Crystal & Symmetry & System & Method & Remark & Result & measured \\
\hline
Al$_{3}$Cu$_{2}$Ag$_{2}$ & R3m & - & r2SCAN & - & unit cell dimension a 2.834 Å; unit-cell edge length c 45.08 Å & - \\
Ta$_{2}$CSb$_{2}$ & R$\bar{3}$m & zirconium replacing tantalum (Zr$_{Ta}$), on 1 of 14 sublattice sites & r2SCAN+D3(BJ) & - & unit cell dimension a 3.233 Å; unit-cell edge length c 32.30 Å; average bond length at the dopant site (3 nearest neighbors) 2.299 Å; volumetric strain based on volume per atom 0.509 % & - \\
Co$_{2}$YSi$_{2}$ & I4/mmm & - & r2SCAN & - & unit cell dimension a 3.852 Å; unit-cell edge length c 9.728 Å & a = 3.888, c = 9.734 Å (powder, X-ray diffraction) \\
rock-salt lead monoselenide & Fm$\bar{3}$m & - & r2SCAN & - & unit cell dimension a 6.179 Å; crystal density 8.058 g/cm^3; average nearest-neighbour interatomic distance 3.089 Å; Pb–neighbour distance averaged over the 6 closest atoms 3.089 Å & a = 6.15 Å (NaCl type), density 8.26 g/cm³ (rock salt) \\
MnBa$_{2}$O$_{3}$ & C2/c & - & r2SCAN & not the ground state & unit cell dimension a 5.877 Å; length of lattice vector b 11.53 Å; unit-cell edge length c 12.69 Å; ∠(a, c) of the conventional cell 93.43 degrees & - \\
YZr3C2S2 & P3m1 & - & r2SCAN & - & unit cell dimension a 3.481 Å; unit-cell edge length c 12.42 Å; crystal density 5.741 g/cm^3; average nearest-neighbour interatomic distance 2.443 Å; minimum nearest-neighbour distance 2.319 Å & - \\
Si & P2221 & B substituting for Si (site 7 of 7), 1 in 36 & r2SCAN & - & unit cell dimension a 5.355 Å; length of lattice vector b 12.96 Å; unit-cell edge length c 5.250 Å; average bond length at the dopant site (4 nearest neighbors) 2.076 Å; volumetric strain based on volume per atom -2.443 % & - \\
PdPtSi$_{2}$ & Pmc2$_{1}$ & germanium replacing silicon (Ge$_{Si}$) (next to 2 Pd, 4 Pt and 2 Si), x_Ge = 6.25% & r2SCAN & - & unit cell dimension a 3.556 Å; length of lattice vector b 6.043 Å; unit-cell edge length c 5.598 Å; average bond length at the dopant site (8 nearest neighbors) 2.648 Å; volumetric strain based on volume per atom 0.583 % & - \\
Pt5GaBi & P4/mmm & Sn substituting for Bi, 1 in 4 & r2SCAN & - & unit cell dimension a 3.961 Å; unit-cell edge length c 7.712 Å; average bond length at the dopant site (8 nearest neighbors) 2.753 Å; volumetric strain based on volume per atom -0.994 % & - \\
Ga6PAs5 & C2 & - & HSE06 & - & unit cell dimension a 12.62 Å; length of lattice vector b 5.641 Å; unit-cell edge length c 7.990 Å; crystal density 5.070 g/cm^3; average nearest-neighbour interatomic distance 2.423 Å; ∠(a, c) of the conventional cell 108.4 degrees & - \\
In$_{3}$S & R$\bar{3}$m & - & r2SCAN & - & unit cell dimension a 3.866 Å; unit-cell edge length c 23.46 Å; crystal density 6.176 g/cm^3; average nearest-neighbour interatomic distance 2.897 Å; S–neighbour distance averaged over the 6 closest atoms 2.821 Å & - \\
Gd2Sn2O7 & Fd-3m & Si substituting for O (next to 4 Gd), 1 in 28 & PBEsol & - & unit cell dimension a 10.57 Å; average bond length at the dopant site (4 nearest neighbors) 2.524 Å; volumetric strain based on volume per atom 3.326 % & - \\
Nb$_{2}$Cs$_{5}$S$_{4}$Br$_{9}$ & Immm & - & r2SCAN & - & unit cell dimension a 7.578 Å; length of lattice vector b 11.12 Å; unit-cell edge length c 16.79 Å & - \\
In$_{2}$Au$_{3}$Pd & C2/m & - & PBEsol & - & unit cell dimension a 13.05 Å; length of lattice vector b 3.765 Å; unit-cell edge length c 9.637 Å; crystal density 14.12 g/cm^3; average nearest-neighbour interatomic distance 2.794 Å; ∠(a, c) of the conventional cell 112.9 degrees & - \\
enargite-type Cu$_{3}$SbS$_{4}$ & - & tin replacing copper (Sn$_{Cu}$) (site 2 of 2), on 1 of 12 sublattice sites & r2SCAN & - & unit cell dimension a 7.594 Å; length of lattice vector b 6.641 Å; unit-cell edge length c 6.375 Å; average bond length at the dopant site (4 nearest neighbors) 2.435 Å; volumetric strain based on volume per atom 3.789 % & - \\
AuCu3 & P63/mmc & Li substituting for Cu, 1 in 18 & r2SCAN & - & unit cell dimension a 5.280 Å; unit-cell edge length c 4.317 Å; average bond length at the dopant site (12 nearest neighbors) 2.645 Å; volumetric strain based on volume per atom 0.090 % & - \\